Simulation summary

- trigonal Cs2Li4MoO6 (P-3m1): PET-OMat-S (machine-learned potential) volume 13.6 Å³ per atom
- tetragonal Re3FeCo4 (I4/mmm): MACE-MPA-0 (machine-learned potential) formation energy 0.05 eV per atom
- cubic K2SiH6 (Fm-3m): HSE06 calculated band gap 3.09 eV
- T′-type La3Ni2O6, (001) in-plane biaxial strain of +1.2%: r²SCAN density of states within about 0.4 eV of the Fermi level 0.221 states/eV per atom, energy relative to the unstrained cell 3.912 meV/atom, mean in-plane stress, positive in tension 4.003 GPa
- trigonal MoW3S3Se5 (P3m1): r²SCAN+D3(BJ) volume 19.5 Å³ per atom
- Pt2PdSi2 (P4/mbm): r²SCAN density 12.75 g/cm³, mean distance to the nearest neighbour 2.532 Å, lattice constant a 6.864 Å, lattice constant c 3.056 Å, mean distance from the Pt site to its 13 nearest neighbours 2.788 Å
- tetragonal CoNi5Cu4 (P4/mmm): PET-OMat-S (machine-learned potential) (remark: without LO-TO splitting) highest zone-center phonon frequency 283 cm⁻¹
- monoclinic Ga2SSeTe (Pm): HSE06+D3(BJ) (remark: doubtful) mean electron effective mass 0.35 electron masses
- cubic NiSeO (P2_13): PBEsol reflectance at 589 nm 44.62 %, refractive index at 589 nm 3.041, extinction coefficient at 589 nm 2.374, refractive index at 193 nm 1.747, extinction coefficient at 193 nm 0.992
- rhombohedral CsI3 (R-3m): HSE06 calculated band gap 2.83 eV [expt.: CsI3 (Pnma): band gap 1.79 eV (single crystal)]
- rhombohedral InAl6P6Sb (R3m), at the lattice parameters of GaAl6P6Sb: r²SCAN (remark: doubtful: the gap is so narrow that the bands may be crossed or inverted) calculated smallest direct gap 1.062 eV
- cubic Li6PO5Br (F-43m), (001) in-plane biaxial strain of +1.5%: PBEsol (remark: doubtful) hole mass (harmonic mean over directions) 2.454 m_e
- orthorhombic Fe3Ni (Immm), at 4 GPa: r²SCAN net magnetic moment 2.24 μB per atom
- LaPdCuCd (R3m), on the lattice of LaPdCuZn: r²SCAN density of states within about 0.2 eV of the Fermi level 0.548 states/eV per atom, mean Fermi velocity 5.336 10⁵ m/s
- wolframite-type GaTaO4: HSE06+BSE (remark: doubtful: the k-points may have missed a band edge, or a crossing of bands) binding energy of the lowest direct exciton 0.568 eV
- Ce2Pt4ZnAl3 (P-4m2), on the lattice of Ce2Pt4ZnSn3: LDA net magnetic moment 0.20 μB per atom
- hexagonal Y3PdNiCuGa3 (P-6): AM05 calculated band gap 0.00 eV
- orthorhombic CaLaAlSn (Amm2): PBEsol calculated band gap 0.00 eV
- cubic Cr6SnP (Pm-3): r²SCAN elastic constant C12 126.6 GPa, elastic constant C44 94.85 GPa
- tetragonal Mg2Ir4InGe3 (P-4m2): HSE06 calculated band gap 0.00 eV
- triclinic In5SnSb2AsTe (P1): TM (remark: doubtful: it includes the strain energy of another functional's geometry) formation energy -0.05 eV per atom
- Rb4SiO4 (P-1): r²SCAN volume 20.1 Å³ per atom
- MgTiPd2 (Cmmm): PBEsol calculated band gap 0.00 eV
- monoclinic CaNaAuGeS4 (C2): GLLB-SC hole mass (harmonic mean over directions) 1.124 m_e
- monoclinic AgCu3 (C2/m), (001) biaxial strain, ε∥ = +2.4%, ε⊥ = 0: SCAN density of states within about 0.2 eV of the Fermi level 0.298 states/eV per atom, mean Fermi velocity 10.35 10⁵ m/s
- D019 Ti3Sn, [0001] axis strained uniaxially by -0.75%: PBEsol energy relative to the unstrained cell 0.857 meV/atom, uniaxial stress, positive in tension -1.500 GPa
- rhombohedral CaS2C2O6F6 (R-3): LDA (remark: doubtful: it includes the strain energy of another functional's geometry) formation energy -1.97 eV per atom
- orthorhombic MoPt3 (Pmmn): HSE06 elastic Debye temperature 326.3 K
- Sb2S2Se (R-3m): r²SCAN+D3(BJ) volume 25.1 Å³ per atom
- tetragonal BaLa4Y4 (I4/mmm): WC density of states within about 0.2 eV of the Fermi level 1.496 states/eV per atom
- monoclinic Sc4PSeS2 (P2/m), (100) in-plane biaxial strain of +1%: PET-OMat-S (machine-learned potential) energy relative to the unstrained cell 1.651 meV/atom, mean in-plane stress, positive in tension 1.390 GPa
- monoclinic In4GaP2Sb3 (C2): PET-OMat-S (machine-learned potential) bulk modulus 55 GPa